DFT results

SevenNet-0+D3(BJ) (machine-learned potential) run on LaScY2O6 (R3) finished: volume = 14.6 Å³ per atom
GGA-PBE run on β-Si3N4 (P63/m) finished: volume = 10.6 Å³ per atom; vs measured: volume 10.39 Å³/atom (200 K, diffraction)